DFT results

| compound | symmetry | experimental value | functional | mean atomic volume [Å3/atom] |
|---|---|---|---|---|
| Sn<sub>5</sub>Li<sub>13</sub> | No. 164 | volume = 18.20 Å³/atom (diffraction) | r2SCAN | 18.0 |